[r2SCAN+SOC] La₂Ni₃RhGe₄ [C222], bismuth atom occupying a germanium lattice site (site 1 of 3), 1 out of 12: electronic DOS in a window of about ±0.4 eV centered on the Fermi energy = 0.614 states/eV per atom
[HSE06] TiCu2Al [Fm-3m], Nb substituting for Ti, 1 in 8: electronic DOS in a window of about ±0.4 eV centered on the Fermi energy = 0.347 states/eV per atom
[SCAN+rVV10] LaYMn₄Si₄ [P4/mmm]: electronic DOS in a window of about ±0.4 eV centered on the Fermi energy = 0.562 states/eV per atom, DOS spin polarization near E_F = -34.91 %, maximum spin magnetic moment on a single atom = 2.486 μB
[r2SCAN] UCoAs₂ [P4/nmm], neutral interstitial nitrogen atom, 32-atom simulation cell (remark: doubtful): electronic DOS in a window of about ±0.4 eV centered on the Fermi energy = 0.649 states/eV per atom, DOS spin polarization near E_F = -22.16 %, net μ_spin per cell = 2.465 μB, maximum spin magnetic moment on a single atom = 1.987 μB
[HSE06] Ta₃W₂N₅ [Amm2], neutral vacancy on the nitrogen sublattice (site 3 of 5), 50-atom simulation cell: electronic DOS in a window of about ±0.4 eV centered on the Fermi energy = 0.249 states/eV per atom
[HISS] Ni3Ti-type TiPd₃, niobium atom occupying a titanium lattice site (site 1 of 2), 1 out of 12: electronic DOS in a window of about ±0.4 eV centered on the Fermi energy = 0.283 states/eV per atom
[r2SCAN] Ti₂ZnAl₃ [P6₃/mmc], neutral aluminum-on-zinc antisite, 36-atom simulation cell: electronic DOS in a window of about ±0.4 eV centered on the Fermi energy = 0.588 states/eV per atom
[r2SCAN] Y₆AgAuZn₄ [I4/mmm]: electronic DOS in a window of about ±0.4 eV centered on the Fermi energy = 0.683 states/eV per atom, energy of mixing ΔE_mix (reference states: Y₃AgZn₂ and Y₃AuZn₂, both in space group P4/mmm) = -1.426 meV atom⁻¹
[r2SCAN] K₂NbRuO₆ [Fm-3m], sulfur atom occupying an oxygen lattice site, 1 out of 24: electronic DOS in a window of about ±0.4 eV centered on the Fermi energy = 0.483 states/eV per atom
[HSE06] Ga₇Al₇O₁₂F₂ [P-1], two solute atoms near each other: electronic DOS in a window of about ±0.4 eV centered on the Fermi energy = 0.083 states/eV per atom
[vdW-DF3-opt1] Ca₂Pd₃AuSi₄ [P-4m2], neutral vacancy on the palladium sublattice (site 3 of 3), 40-atom simulation cell: electronic DOS in a window of about ±0.4 eV centered on the Fermi energy = 0.476 states/eV per atom
[r2SCAN] FeSn2 [Fmmm], Cd substituting for Sn (site 2 of 2), 1 in 24: electronic DOS in a window of about ±0.4 eV centered on the Fermi energy = 0.391 states/eV per atom, net μ_spin per cell = 0.000 μB, maximum spin magnetic moment on a single atom = 2.335 μB
[r2SCAN+SOC] TiWP2 [P-3m1], neutral Ti vacancy, 36-atom cell: electronic DOS in a window of about ±0.4 eV centered on the Fermi energy = 0.449 states/eV per atom
[HSE06] Ba₃MgAg₂ [P4/mmm], neutral silver-on-magnesium antisite, 24-atom simulation cell: electronic DOS in a window of about ±0.4 eV centered on the Fermi energy = 0.793 states/eV per atom
[MS-PBEl] LaHfP2 [R-3m]: electronic DOS in a window of about ±0.4 eV centered on the Fermi energy = 0.345 states/eV per atom
[OFR2] dicobalt boride (Co₂B) [I4/mcm]: electronic DOS in a window of about ±0.4 eV centered on the Fermi energy = 0.896 states/eV per atom, DOS spin polarization near E_F = -52.36 %, maximum spin magnetic moment on a single atom = 1.172 μB [expt.: ordered moment 0.764 μB (for Co, saturation magnetization)]
[MS-B86bl] Hf4P5 [I4/m]: electronic DOS in a window of about ±0.4 eV centered on the Fermi energy = 0.273 states/eV per atom
[PBEsol] Nb₃W₄Mo [P4/mmm], neutral vacancy on the niobium sublattice (site 2 of 2), 32-atom simulation cell: electronic DOS in a window of about ±0.4 eV centered on the Fermi energy = 0.635 states/eV per atom
[HSE06] ruthenium monoboride (RuB) [P-6m2], nitrogen atom occupying a boron lattice site, 25% N doping: electronic DOS in a window of about ±0.4 eV centered on the Fermi energy = 0.239 states/eV per atom
[MGGAC] La₃ZrO [Pm-3m], neutral vacancy on the oxygen sublattice, 40-atom simulation cell: electronic DOS in a window of about ±0.4 eV centered on the Fermi energy = 1.085 states/eV per atom
[r2SCAN] B2 PdAl, tin atom occupying a palladium lattice site, 3.12% Sn doping: electronic DOS in a window of about ±0.4 eV centered on the Fermi energy = 0.292 states/eV per atom
[PBEsol] SnGe₃Si [Imm2]: electronic DOS in a window of about ±0.4 eV centered on the Fermi energy = 0.068 states/eV per atom
[r2SCAN] Hf₂TiMo₃N₆ [P1], neutral vacancy on the hafnium sublattice (site 2 of 2), 36-atom simulation cell: electronic DOS in a window of about ±0.4 eV centered on the Fermi energy = 0.354 states/eV per atom
[LDA] LaIr₂B₂N [I4/mmm], sulfur atom occupying a nitrogen lattice site, 1 out of 5: electronic DOS in a window of about ±0.4 eV centered on the Fermi energy = 0.171 states/eV per atom